LaSF [R-3m] / B1WC / calculated band gap 3.82 eV [experimental value: LaSF (tetragonal, PbFCl type, P4/nmm): optical gap 3.0 eV (diffuse reflectance)]
SnCaTe2 [P4/mmm], -1.5% equibiaxial strain in (001) / DFT-r2SCAN / energy relative to the unstrained cell 5.615 meV/atom / mean in-plane stress, positive in tension -1.886 GPa
SnGdN [P4/nmm] / optB86b-vdW+U / net magnetic moment 2.22 μB per atom
Al2Se2S [Cm] / HSE06+D3(BJ) / mean electron effective mass 0.49 electron masses
FeAlGe [P4/nmm], +4.5% shear strain between [110] and [001] / DFT (LDA) / density of states within about 0.2 eV of the Fermi level 0.589 states/eV per atom
SnGaPd [F-43m], cell parameters taken from PdAlSn / HSE03 / density of states within about 0.2 eV of the Fermi level 0.287 states/eV per atom / mean Fermi velocity 11.91 10⁵ m/s
Fe2MgO3 [C2/m] / DFT-PBEsol (remark: not the ground state) / mean distance from the Fe site to its 6 nearest neighbours 2.130 Å
manganese ditelluride [P63/mmc] / vdW-DF2 (remark: not the ground state) / volume 30.3 Å³ per atom [experimental value: MnTe2 (Pa-3): volume 27.89 Å³/atom (diffraction)]
AgRb3I2 [Immm] / WC (remark: doubtful) / mean electron effective mass 0.67 electron masses
Ta3S2 [I4/mmm] / HSE06+D3(BJ) (remark: doubtful: this method may have relaxed the cell to another structure than the given one) / density of states within about 0.2 eV of the Fermi level 0.354 states/eV per atom
HgSn3Te3Se [Amm2] / DFT-PBEsol / volume 29.5 Å³ per atom
NbCaBa2O6 [C2/m], [100] axis strained uniaxially by -3% / DFT-PBEsol / lowest optical phonon at the zone centre (negative if imaginary) 44.90 cm⁻¹